Hf2SnSe6 (space group P-3m1) by rVV10 => average volume per atom 26 Å^3/atom
manganese telluride (space group Cmc21, orthorhombic), uniaxial ε_[100] = +2.4%, ε_⊥ = 0 by DFT-PBEsol => maximum zone-centre vibrational frequency of the computational cell 193.5 cm^-1, largest atomic spin magnetic moment 4.168 μB [measured: unstrained MnTe (NiAs type, P63/mmc): ordered moment 5 μB (for Mn)]
orthorhombic platinum monogermanide by DFT-PBEsol => average volume per atom 16 Å^3/atom [measured: volume 16.14 Å³/atom (diffraction)]
Ge3NbPt2 (space group Pm, monoclinic) by MS-PBEl => near-Fermi-level density of states (DOS, window half-width ≈ 0.2 eV) 0.403 states/eV per atom
F6Li2NaZn (space group I4/m, tetragonal) by DFT-r2SCAN (remark: without LO-TO splitting) => top zone-centre optical mode 649 cm^-1
ordered In0.25Al0.75P (space group P-4m2, tetragonal) by PET-OMat-S+D3(BJ) (machine-learned potential) => average volume per atom 21 Å^3/atom
Ba2BeN2 (space group I4/mmm, tetragonal) by revTPSS => average volume per atom 20 Å^3/atom
hexagonal Sb2Te (space group P-3m1), -1.6% uniaxial strain along [1-100] by HSE06+D3(BJ) => average volume per atom 29 Å^3/atom
titanium monoselenide (space group P63/mmc, hexagonal), uniaxial ε_[0001] = +1%, ε_⊥ = 0 by DFT-PBEsol => average nearest-neighbor distance 2.583 Å, shortest Se–neighbor distance in the first coordination shell 2.583 Å, distance from selenium to the furthest atom in its first coordination sphere 2.583 Å
CoPt7 (space group I4/mmm) by WC => magnetic moment 0.4 μ_B/atom
ordered Hf0.75Zr0.25N (space group Pmm2, orthorhombic) by DFT-PBEsol => θ_D from the mean sound velocity 539.9 K
Cd2Te3Zn (space group P3m1, trigonal), biaxial ε_∥ = +0.5%, (0001) plane by DFT-r2SCAN => lowest optical phonon frequency at Γ (imaginary shown as negative) 27.55 cm^-1
BNbW (space group Cmcm, orthorhombic) by TM => average volume per atom 13 Å^3/atom
Au3MgTi2 (space group P4/mmm, tetragonal) by HISS (remark: doubtful) => magnetic moment 0.4 μ_B/atom
Cl3Li7O2 (space group I4/mmm, tetragonal), P = 6 GPa by DFT-r2SCAN => cell length a 3.703 Å, c-axis length 19.75 Å, ρ 2.293 g/cm^3, average nearest-neighbor distance 2.007 Å, shortest O–neighbor distance in the first coordination shell 1.852 Å, distance from oxygen to the furthest atom in its first coordination sphere 1.880 Å
Cl5ORb2W (space group I4mm, tetragonal) by PET-OMat-S (machine-learned potential) => average volume per atom 30 Å^3/atom